First-principles data

Compound; Space group; System; Theory; Remark; Result; experimental value
ordered Hf₀.₇₅Zr₀.₂₅O₂; P1; -; AM05; doubtful: it includes the strain energy of another functional's geometry; HfO₂–ZrO₂ mixing energy (Pca21 endmembers as reference) 0.108 meV/atom; -
tetragonal ferrous telluride; P4/nmm; atomically thin sheet, thickness 1 layer; SevenNet-l3i5 (machine-learned potential); doubtful: it includes the strain energy of another functional's geometry; enthalpy of formation -0.1 eV per atom; -
Pb2ZrTiO6; I4mm; -; DFT-PBE; -; "relative permittivity εr (electronic contribution, averaged over directions) 6.408; zero-frequency electronic refractive index (directional average) 2.531; double refraction (ne − no) -0.071"; "PbZr0.5Ti0.5O3 (alloy, P4mm): refractive index = 2.54 (film, ellipsometry at 633 nm); PbZr0.5Ti0.5O3 (perovskite, P4mm): electronic permittivity = 5.64 (film, spectroscopic ellipsometry)"
ordered W₀.₅Mo₀.₅S₂; Pmma; atomically thin sheet, 2-layer; rVV10; -; E_vac − E_VBM 5.5 eV; -
GeSi₂N₄; P2₁/m; neutral point defect Geᵢ, calculated in a cell of 28 atoms; LAK; -; "calculated largest gap near EF 2.333 eV; calculated HOMO-LUMO energy gap ΔEHL 2.333 eV"; -
ilmenite magnesium metastannate; -; -; rigid-ion Morse (force field); -; average volume per atom 11 Å3/atom; -
InGaAl₂N₄; I4̄; -; DFT (r2SCAN); -; "unit-cell edge length a 4.567 Å; unit cell dimension c 9.040 Å; mass per unit volume 5.189 g/cc; avg. NN distance rNN 1.933 Å; closest atom–atom distance 1.889 Å"; -
D022 vanadium trialuminide(100) surface; I4/mmm; 7.5 Å thick layer; MACE-MPA-0 (machine-learned potential); -; surface energy σ 1.7 J/m2; -
GaAl₅As₆; C2/m; neutral point defect Asᵢ, relative to the pure elements, supercell of 36 atoms; DFT-PBE; -; formation energy 1.5 eV; -
ordered Cs₀.₅Rb₀.₅F; P4/mmm; -; DFT (r2SCAN); -; average volume per atom 25 Å3/atom; -
HfZr₅N₆; Pmmm; point defect P_N (site 4 of 4), 1/12 substitution; DFT-PBEsol; -; "unit-cell edge length a 3.247 Å; lattice parameter b 4.605 Å; unit cell dimension c 9.807 Å; ⟨d⟩ from the doped site to its 6 NNs 2.452 Å; per-atom volume change ΔV/V0 4.300 %"; -
LiHg₃; -; (0001)-oriented film, thickness ≈ 7 Å; AM05; -; E_vac − EF 2.8 eV; -
ordered Ba₀.₅Sr₀.₅; Pm3̄m; point defect Na_Ba, 1/16 substitution; DFT-PBE; -; ΔE_sub 0.2 eV; -
ordered In₀.₅Ga₀.₅P; R3m; point defect Pb_In (site 1 of 2), 1/8 substitution; DFT-PBEsol; -; "unit-cell edge length a 4.018 Å; unit cell dimension c 39.54 Å; ⟨d⟩ from the doped site to its 4 NNs 2.622 Å; per-atom volume change ΔV/V0 1.478 %"; -
BaSrSn₂O₄; P2₁; -; DFT (LDA); doubtful: it includes the strain energy of another functional's geometry; BaSnO₂–SrSnO₂ mixing energy (P21/c endmembers as reference) 16.72 meV/atom; -
pyrite-type platinum diphosphide; Pa3̄; -; hybrid DFT (HSE06); -; calculated E_gap 1.8 eV; -
SrGa₂H₂; P3̄m1; -; DFT-PBE; -; average volume per atom 16 Å3/atom; volume = 15.71 Å³/atom (diffraction)
TaNb₂WRu₂; P4mm; point defect Bi_Ta, 1/4 substitution; DFT (r2SCAN); -; ΔE_sub 2.9 eV; -
milotaite (PdSbSe); -; neutral point defect Nᵢ, relative to the pure elements, supercell of 24 atoms; DFT-PBEsol; -; formation energy 2.8 eV; -
MgCdZnO₃; Cm; neutral point defect Hᵢ, +1% biaxial (112̄0) strain, 24-atom supercell, elemental reference states; DFT (LDA); doubtful: it includes the strain energy of another functional's geometry; formation energy 0.7 eV; -
ZrMoCS; P6̄m2; -; PET-OMAD-S (machine-learned potential); -; bulk modulus 185 GPa; -
GaAlP2; P3m1; (11-20) surface, 5.7 Å film; HSE06@PBE; -; electron affinity χ 4.3 eV; -
Ge₄H; -; atomically thin sheet; WC; -; electron affinity χ 3.9 eV; -
zinc thioindate; -; neutral point defect In_Zn in a sheet, relative to the pure elements, supercell of 28 atoms; PW91; -; formation energy -0.6 eV; -
zabuyelite (dilithium carbonate); C2/c; (001) slab, 5.6 Å thick layer; DFT-PBEsol; -; electron affinity χ 1.0 eV; -
Si₂CGe; Pmn2₁; -; DFT-PBEsol; -; average volume per atom 15 Å3/atom; -
layered hexagonal aluminium nitride(0001) surface; -; 8.4 Å thick layer; DFT-PBE; -; electron affinity χ 2.1 eV; AlN (P63mc): electron affinity = 1.9 eV
HfSnS2Se2; Pm; -; PET-OMat-S+D3(BJ) (machine-learned potential); -; "Voigt–Reuss–Hill shear modulus 18.14 GPa; E_VRH 46.51 GPa; isotropic Poisson ratio (VRH) 0.282"; -
hexagonal lanthanum sesquioxide(001) surface; -; 6.0 Å thick layer; DFT-PBEsol; -; electron affinity χ 1.7 eV; La2O3 (P-3m1): electron affinity = 1.9 eV
B2 cobalt monoaluminide(110) surface; -; 8.1 Å thick layer; DFT (LDA); -; calculated E_gap 0.0 eV; bulk CoAl (Pm-3m): band gap = 0 eV (metallic, no gap)
Mg2GeHfO6; R3; Al substituting for Hf, 1 in 4; optB86b-vdW; doubtful: it includes the strain energy of another functional's geometry; ΔE_sub 3.9 eV; -
Ta₆CN₂; P312; neutral point defect Nᵢ, calculated in a cell of 27 atoms; DFT (LDA); -; density of electronic states g(E) within roughly 0.4 eV on either side of the Fermi level 0.374 states/eV per atom; -